When a (010)-oriented B2NAs surface (C2/m) (6.5 Å thick film) is calculated with DFT-PBE, the average nearest-neighbor distance is 1.611 Å, the geometric slab thickness excluding atomic radii is 6.058 Å and the minimum interatomic distance is 1.436 Å.
We ran DFT-PBEsol on the (111) surface of AuGa2 (Fm-3m) (3.5 Å film) and found that its electron work function is 4.3 eV.
When the (001) surface of AgCu (C2/m) (17.2 Å film) is calculated with vdW-DF-C09 (remark: doubtful: it includes the strain energy of another functional's geometry), the E_surf is 1.6 J/m².
We ran optB88-vdW on a neutral chromium-on-vanadium antisite defect in MgVCrO4 (Imma) (28 atoms per supercell, pure elements as reference) (remark: doubtful: it includes the strain energy of another functional's geometry) and found that its formation energy is 0.9 eV.
We ran DFT-PBEsol on Zr2TiN3 (I4/mmm) and found that its electronic DOS in a window of about ±0.2 eV centered on the Fermi energy is 0.372 states/eV per atom.
We ran PET-OMat-S (machine-learned potential) on a (11-20)-oriented ordered ZnS0.5Te0.5 surface (P3m1) (8.1 Å thick film) and found that its E_surf is 0.1 J/m².
When a freestanding sheet of SnMoS4 (Cm) (1 layer thick) is calculated with optB86b-vdW, the electron work function is 6.0 eV.
When Ga6P2As3Sb (Cm) is calculated with DFT-PBE (remark: doubtful: the gap is so narrow that the bands may be crossed or inverted), the calculated band-gap energy is 0.1 eV.
We ran DFT-PBEsol on a neutral antimony-on-selenium antisite defect in a sheet of Sb2SeTe2 (35-atom supercell) (remark: doubtful) and found that its electron work function is 5.2 eV.
We ran revPBE+D3(BJ) on a neutral lithium interstitial in wurtzite GaP (P63mc) (36-atom host supercell, Ga-rich regime) (remark: doubtful: it includes the strain energy of another functional's geometry) and found that its formation energy is 0.2 eV.
When a neutral vacancy on the molybdenum sublattice in MoGeSi (I4mm) (27-atom supercell) is calculated with AM05, the electronic DOS in a window of about ±0.4 eV centered on the Fermi energy is 0.167 states/eV per atom.
When a neutral sulfur-on-gallium antisite defect in beta-GaS (P63/mmc) (32-atom supercell) is calculated with PBE+D3(BJ), the average nearest-neighbor outward relaxation at the defect site is 0.196 Å and the maximum host-atom displacement is 0.766 Å.
When a (110) surface slab of MoNiSi (slab thickness of about 10 Å, surface indexed in the ordered cell) is calculated with PW91, the electronic DOS in a window of about ±0.2 eV centered on the Fermi energy is 1.200 states/eV per atom, the electron spin polarization in an energy window around E_F is 36.61 % and the max. atomic spin moment m_s is 0.811 Bohr magnetons.
We ran DFT (LDA) on a neutral vacancy on the oxygen sublattice (site 1 of 6) in Pb3ZrTi2O9 (P4mm) (30 atoms per supercell, pure elements as reference) (remark: doubtful: it includes the strain energy of another functional's geometry) and found that its formation energy is 5.6 eV.
We ran DFT (r2SCAN) on the (11-20) surface of AuYS2 (P3m1) (4.4 Å film) (remark: doubtful) and found that its CBM depth below vacuum is 3.1 eV.
We ran DFT-PBE on a (11-20) surface slab of ordered Ga0.5Al0.5P (approx. thickness: 8 Å, orientation: {110} (parent cubic basis), substitution: N for outermost P) and found that its ionization potential (IP) is 4.9 eV.
When a (010)-oriented Sc2GeHfO7 surface (Cm) (8.8 Å thick film) is calculated with HSEsol, the CBM depth below vacuum is 2.3 eV.
We ran PW91 on PtZnGa2Al2 (R3m) (remark: doubtful: it includes the strain energy of another functional's geometry) and found that its ΔH_f is -0.4 eV/atom.
We ran DFT (r2SCAN) on NiCuO4 (Imma) and found that its max. atomic spin moment m_s is 0.494 Bohr magnetons.
We ran DFT-PBEsol on MgCd2Zn2Te5 (Imm2) and found that its calculated largest energy gap near the Fermi level is 1.058 eV and its calculated HOMO-LUMO energy gap ΔE_HL is 1.058 eV.
When ScGa2In3N6 (C2/m) is calculated with PET-OMAD-S+D3(BJ) (machine-learned potential), the ΔH_f is -0.4 eV/atom.
We ran SevenNet-0 (machine-learned potential) on Si6CSnGe4 (Cm) and found that its shear modulus (VRH average) is 25.24 GPa, its modulus of elasticity (Hill average) is 67.59 GPa and its highest Γ-point phonon frequency of the simulation cell is 614.5 cm^-1.
When Sc2Nb2BC (Cm) is calculated with DFT (LDA) (remark: doubtful: it includes the strain energy of another functional's geometry), the ΔH_f is -0.3 eV/atom.
When TaW2N3 (P-6m2) is calculated with PET-OMat-S (machine-learned potential), the elastic stiffness coefficient c44 is 107.2 GPa.
We ran DFT-PBE on a (11-20)-oriented Ga2AlP2Sb surface (P3m1) (8.0 Å thick film) and found that its calculated band-gap energy is 0.9 eV.
We ran DFT-PBEsol on a (010)-oriented SnSi5 surface (Imm2) (H-terminated 5.9 Å slab) and found that its CBM depth below vacuum is 3.3 eV.
When WMoP2As2 (Cm) is calculated with PET-MAD-S 1.6 (machine-learned potential), the ΔH_f is -0.3 eV/atom.
When a (100)-oriented cubic GeTe surface (Fm-3m) (6.0 Å thick film) is calculated with DFT (r2SCAN), the ionization potential (IP) is 4.0 eV.
We ran HSE06@PBE on a neutral vacancy on the boron sublattice (4-fold site) in α-BiB3O6 (C2) (30-atom supercell) and found that its calculated largest energy gap near the Fermi level is 2.407 eV, its calculated HOMO-LUMO energy gap ΔE_HL is 1.548 eV, its cell spin magnetic moment is 3 Bohr magnetons and its max. atomic spin moment m_s is 0.464 Bohr magnetons. Experimentally, undoped BiB3O6 (C2) has a band gap of 4.55 eV (single crystal).
We ran DFT-PBEsol on MgZn2Se3 (P3m1) and found that its cell volume per atom is 24 Å³/atom.
When a neutral vacancy on the germanium sublattice in C54 TiGe2 (36-atom host supercell, Ge-rich regime) is calculated with DFT-PBEsol, the formation energy is 1.9 eV.
We ran PBE0 on a neutral Ge vacancy in SiGe (R-3m) (64-atom cell) (remark: doubtful) and found that its calculated largest energy gap near the Fermi level is 0.492 eV, its calculated HOMO-LUMO energy gap ΔE_HL is 0.492 eV and its cell spin magnetic moment is 2 Bohr magnetons. As measured, Si0.5Ge0.5 (alloy, amorphous) has an optical gap of 1.45 eV (film, hydrogenated a-Si,Ge:H, about 50 at.% Ge, glow discharge, Tauc plot).